Calculated properties

With GFN1-xTB (tight binding), we obtain for boron nitride (Fmm2, #42) ((010) in-plane biaxial strain of -2.4%) a volume per atom of 8.9 Å³ per atom. Experimentally, unstrained BN (F-43m) has a volume of 5.91 Å³/atom (diffraction).
Calculations on CdHgZnTe3 (P3m1, #156) ((0001) in-plane biaxial strain of -2.4%) with DFT (PBEsol) yield a volume per atom of 31.2 Å³ per atom.
Calculations on Re3B (Cmcm) with r2SCAN meta-GGA yield a volume per atom of 12.3 Å³ per atom. In the lab, it shows a volume of 12.21 Å³/atom (diffraction).
Calculations on MgZnO2 (P3m1) (-0.8% uniaxial strain along [0001]) with DFT-LDA yield a volume per atom of 11.5 Å³ per atom.
Calculations on CuZnH2 (P4/mmm) with r2SCAN meta-GGA yield a volume per atom of 8.6 Å³ per atom.
With DFT (PBEsol), we obtain for half-Heusler ErNiSb ((001) in-plane biaxial strain of -0.75%) a volume per atom of 20.2 Å³ per atom. Experimentally, unstrained ErNiSb (F-43m) has a volume of 20.55 Å³/atom (diffraction).
With MACE-MPA-0 (machine-learned potential), we obtain for KCu4Se3 (P4/mmm, #123) (under uniaxial strain of +2.4% in the [100] direction) a volume per atom of 20.6 Å³ per atom.
Calculations on TiTaNbC3 (I4mm, #107) (under uniaxial strain of -0.5% in the [110] direction) with MACE-MPA-0 (machine-learned potential) yield a volume per atom of 10.9 Å³ per atom.
Calculations on ordered Mg0.4Zn0.6O (Immm, #71) (at 4 GPa) with DFT (PBE) yield a volume per atom of 10.8 Å³ per atom.
With MACE-MPA-0 (machine-learned potential), we obtain for CaAg2GeO4 (I-42m, #121) (under uniaxial strain of +1.6% in the [100] direction) a volume per atom of 16.1 Å³ per atom.
Calculations on Fe3GeS4O (P-6m2, #187) ((0001) in-plane biaxial strain of +2.4%) with MACE-MPA-0 (machine-learned potential) yield a volume per atom of 18.4 Å³ per atom.
Calculations on Zr2N2S (P6_3/mmc, #194) with DFT (PBE) yield a volume per atom of 14.8 Å³ per atom. As measured, it has a volume of 14.47 Å³/atom (diffraction).
Calculations on ordered Zr0.75Ti0.25N (P4/mmm, #123) ((001) in-plane biaxial strain of +1.5%) with DFT (PBE) yield a volume per atom of 11.9 Å³ per atom.
Calculations on AlBN2 (P-6m2, #187) with PBE+D3(BJ) yield a volume per atom of 13.1 Å³ per atom.
With GFN1-xTB (tight binding), we obtain for SnSi4CGe4 (R3m, #160) a volume per atom of 21.3 Å³ per atom.
Calculations on CdZnSSe (P3m1) (-2.4% biaxial strain in the (0001) plane) with Stillinger-Weber (force field) yield a volume per atom of 23.0 Å³ per atom.
Calculations on SnWO5 (Cc) with r2SCAN meta-GGA yield a volume per atom of 12.0 Å³ per atom.
Calculations on Li2Cr3TeO8 (R-3m, #166) ((10-10) in-plane biaxial strain of +0.75%) with DFT (PBEsol) yield a volume per atom of 10.9 Å³ per atom.
Calculations on MoVSSe3 (P3m1, #156) ((0001) in-plane biaxial strain of -1%) with PBE+D3(BJ) yield a volume per atom of 18.5 Å³ per atom.
Calculations on FeCoB (Ima2, #46) ((001) in-plane biaxial strain of -1%) with DFT (PBE) yield a volume per atom of 8.8 Å³ per atom.
With MACE-MPA-0 (machine-learned potential), we obtain for IrCo2CuAl2 (P-4m2) (remark: not the ground state) a volume per atom of 15.5 Å³ per atom.
With DFT (PBEsol), we obtain for TiTaC (P3m1) a volume per atom of 13.1 Å³ per atom.
With DFT-LDA, we obtain for zinc-blende HfC (F-43m) a volume per atom of 15.3 Å³ per atom.
With r2SCAN meta-GGA, we obtain for Al2ZrO5 (Cmcm, #63) ((001) in-plane biaxial strain of +1%) a volume per atom of 11.2 Å³ per atom.
Calculations on NbTiSi4 (C2/m, #12) with DFT-LDA yield a volume per atom of 14.1 Å³ per atom.
Calculations on Zr3Si3N8 (P-6, #174) with MACE-MPA-0 (machine-learned potential) yield a volume per atom of 13.5 Å³ per atom.
With SevenNet-l3i5 (machine-learned potential), we obtain for CrN (I4/mmm) (-1% biaxial strain in the (001) plane) a volume per atom of 9.0 Å³ per atom. Measurements on unstrained CrN (Fm-3m) find a volume of 8.92 Å³/atom (diffraction).
Calculations on cubic cesium cadmium trichloride ((001) in-plane biaxial strain of +3%) with DFT (PBE) yield a volume per atom of 31.4 Å³ per atom. Measurements on unstrained CsCdCl3 (Pm-3m) find a volume of 28.12 Å³/atom (diffraction).
Calculations on ordered In0.2Ga0.8Sb (Cm, #8) with DFT (PBEsol) yield a volume per atom of 29.6 Å³ per atom.
With DFT (PBEsol), we obtain for half-Heusler YNiBi (F-43m) a volume per atom of 21.7 Å³ per atom.
With DFT (PBEsol), we obtain for W3GeSi5 (Fmm2) (at 5 GPa) a volume per atom of 13.3 Å³ per atom.
Calculations on ZrGe2O6 (C222) with rigid-ion Morse (force field) yield a volume per atom of 20.2 Å³ per atom.